Calculated properties

| crystal | space group | method | result | observed |
|---|---|---|---|---|
| FeRh2In | Fm-3m | DFT (PBEsol) | volume 14.6 Å³/atom | - |
| C10H3Br2Cl2IN2 | P1 | HSE06+D3 | volume 17.6 Å³/atom | volume 16.71 Å³/atom (110 K, diffraction) |
| Sb2RuFeO6 | Cm | BLYP | density of states within about 0.2 eV of the Fermi level 0.572 states/eV per atom; spin polarisation near the Fermi level -35.51 %; largest spin moment on one atom 3.844 μB | - |
| Li2MgSnS4 | Pc | r2SCAN meta-GGA | density 2.660 g/cm³; mean distance to the nearest neighbour 2.412 Å; lattice constant a 6.443 Å; lattice constant b 6.872 Å; lattice constant c 10.29 Å; β of the conventional cell 128.6 ° | - |